FeKTe$_{2}$ (C2/c, #15) by PET-OMat-S (machine-learned potential) (remark: without LO-TO splitting) → highest zone-center phonon frequency 247 cm-1
TiBiRu2O6 (R3) by PET-OMat-S (machine-learned potential) (remark: without LO-TO splitting) → highest zone-center phonon frequency 572 cm-1
arsenolamprite (As) by r2SCAN+rVV10 (remark: doubtful: it relaxed to a cell whose proportions differ from the given one's by over 8%; without LO-TO splitting) → highest zone-center phonon frequency 270 cm-1; vs experiment: highest zone-centre phonon = 258 cm⁻¹ (orthorhombic, black phosphorus type, Raman spectroscopy)
wurtzite GaN (P63mc), -0.75% biaxial strain in the (0001) plane by PET-OMat-S (machine-learned potential) (remark: without LO-TO splitting) → highest zone-center phonon frequency 670 cm-1; vs experiment: unstrained GaN (P63mc): highest zone-centre phonon = 692 cm⁻¹ (300 K, inelastic x-ray scattering)